{"formula": "manganese titanium oxide MnTi2O4", "sg": "Fd-3m", "xc": "DFT-r2SCAN", "density [g/cm^3]": 4.56, "E_coh [eV/atom]": 6.24, "electronic DOS g(E_F) [per eV per atom]": 0.439, "measured": "density = 4.37 g/cm³ (spinel, pycnometry)"}
{"formula": "molybdenum chloride MoCl3", "sg": "Pm-3m", "xc": "r²SCAN+U+rVV10", "V/N [Å³/atom]": 29.5, "measured": "MoCl3 (C2/c): volume = 22.32 Å³/atom (diffraction)"}
{"formula": "cubic spinel CoFe2O4", "case": "transition: Curie", "xc": "r²SCAN+U fit to orders, mean field", "Curie temperature T_C in the mean-field approximation (energy-mapping method) [K]": 373}
{"formula": "fluorite-type ScH2", "sg": "Fm-3m", "xc": "DFT-r2SCAN", "ΔE_f [eV/atom]": -0.75, "measured": "formation enthalpy = -200 kJ/mol"}